First-principles data

1. Li4AgBr5 (I4/mmm), under an applied pressure of 0.5 GPa: optB88-vdW effective mass of electrons 0.38 m₀
2. Al2AsSb (R3m): LDA effective mass of electrons 0.10 m₀
3. K2TaNbO6 (P4/mmm), under an applied pressure of 8 GPa: rSCAN (remark: doubtful) effective mass of electrons 0.42 m₀
4. GeSi2N4 (Pm), (100) biaxial strain, ε = -1%: PBEsol effective mass of electrons 0.42 m₀
5. Sc2PbHfO6 (P4/mmm): PBE effective mass of electrons 0.40 m₀
6. Ba2ScTaO6 (Pmm2), uniaxial [100] strain of +1.5%: PBE (remark: doubtful) effective mass of electrons 0.54 m₀
7. ZrSi5N8 (I-4): PBEsol effective mass of electrons 1.01 m₀
8. Ca2SrTi3O9 (Amm2): PBEsol effective mass of electrons 0.65 m₀
9. InGaS2 (R3m), +2% biaxial strain in the (0001) plane: r2SCAN+D4 effective mass of electrons 0.17 m₀
10. Zn3CdSn2O8 (Pm), -3.6% strain along [001], no Poisson relaxation: PBEsol effective mass of electrons 0.17 m₀
11. MgHgAl4O8 (F-43m): PBE+D4 effective mass of electrons 0.30 m₀
12. Pb2SnTiO6 (Pmm2), [100]–[010] shear strain: +2.25%: r²SCAN effective mass of electrons 0.79 m₀
13. KInF4 (I-4m2): PBE effective mass of electrons 0.74 m₀
14. Ga2Al3Sb5 (Imm2): rSCAN effective mass of electrons 0.17 m₀
15. Mg4CdO5 (Immm): PBEsol effective mass of electrons 0.31 m₀
16. W3MoS8 (P-6m2), +2.25% equibiaxial strain in (0001), other strain components zero: PBE+D3(BJ) effective mass of electrons 0.61 m₀
17. SiO2 (Fddd): r²SCAN effective mass of electrons 0.52 m₀; vs experimental value: SiO2 (amorphous): electron mass 0.5 m_e (film, tunnelling effective mass, thermally grown thin oxide, Fowler-Nordheim tunnelling)
18. MgHf2O5 (Cmcm), under an applied pressure of 2.5 GPa: PBEsol (remark: doubtful) effective mass of electrons 0.49 m₀
19. perovskite SrSnO3 (Pnma), uniaxial [010] strain of +1%: revPBE+D3(BJ) effective mass of electrons 0.40 m₀
20. defect chalcopyrite CdGa2Se4 (I-4), -3% biaxial strain in the (001) plane: r²SCAN effective mass of electrons 0.17 m₀; vs experimental value: unstrained CdGa2Se4 (I-4): electron mass 0.14 m_e (single crystal, 13 K, analysis of measured exciton spectra)
21. Al4As3Sb (R3m): PBE effective mass of electrons 0.33 m₀
22. γ-Li3PO4: mBJ effective mass of electrons 0.74 m₀
23. Mg2CdZn2O5 (R3m), (10-10) biaxial strain, ε = +0.75%: LDA effective mass of electrons 0.17 m₀
24. GeSiO4 (P321), at 6 GPa: BLYP effective mass of electrons 0.54 m₀
25. LiPb2O6I (Fm-3m), (111) biaxial strain, ε = +1.5%: AM05 effective mass of electrons 0.84 m₀
26. Cd2Zn2S3Se (P3m1), uniaxial [1-100] strain of +1.2%: PBEsol effective mass of electrons 0.12 m₀
27. monoclinic LaTaO4 (P21/c), +1% uniaxial strain along [010], other dimensions held: r²SCAN (remark: doubtful) effective mass of electrons 0.97 m₀
28. CaPbSn2O6 (Pmm2), with the lattice vectors of CaPbZr2O6: mBJ effective mass of electrons 0.30 m₀
29. Mg4As2S (P-6m2): PBEsol+SOC effective mass of electrons 0.13 m₀
30. HfP2S6 (Fdd2), +1% biaxial strain in the (001) plane, other dimensions held: r²SCAN (remark: doubtful) effective mass of electrons 1.74 m₀
31. monoclinic HfO2 (P21/c), (001) biaxial strain, ε = +1.2%: r²SCAN effective mass of electrons 1.41 m₀
32. Al2SeS (P-6m2): PBE+D3(BJ) effective mass of electrons 0.50 m₀